Simulation summary

With PET-OMat-S+D3(BJ) (machine-learned potential), we obtain for InP (indium phosphide) ((001) biaxial strain, ε = +1%) an average volume per atom of 25.8 Å^3/atom. Experiment gives unstrained InP (F-43m) a volume of 25.41 Å³/atom (diffraction).
Calculations on Al2NP (space group R3m, rhombohedral) ((0001) biaxial strain, ε = -2.4%) with PET-OMat-S+D3(BJ) (machine-learned potential) yield an average volume per atom of 14.2 Å^3/atom.
With r2SCAN, we obtain for HfTi2VO8 (space group Pm) an average volume per atom of 10.8 Å^3/atom.
Calculations on Co4GeSi (space group P-6m2) with PBE yield an average volume per atom of 11.1 Å^3/atom.
With PBEsol, we obtain for anatase-type ZrO2 (space group I41/amd) (-1% biaxial strain in the (001) plane) an average volume per atom of 14.1 Å^3/atom. When unstrained ZrO2 (P21/c) is measured, the volume is 11.88 Å³/atom (diffraction).
With LDA, we obtain for hcp Ru (space group P63/mmc) an average volume per atom of 13.1 Å^3/atom. When it is measured, the volume is 13.55 Å³/atom (diffraction).
With PET-OMat-S (machine-learned potential), we obtain for VNb3C2N2 (space group Cm, monoclinic) (+1% uniaxial deformation along [001]) an average volume per atom of 10.9 Å^3/atom.
With PET-OMat-S (machine-learned potential), we obtain for Pb3SnS4 (space group P4/mmm) an average volume per atom of 26.5 Å^3/atom.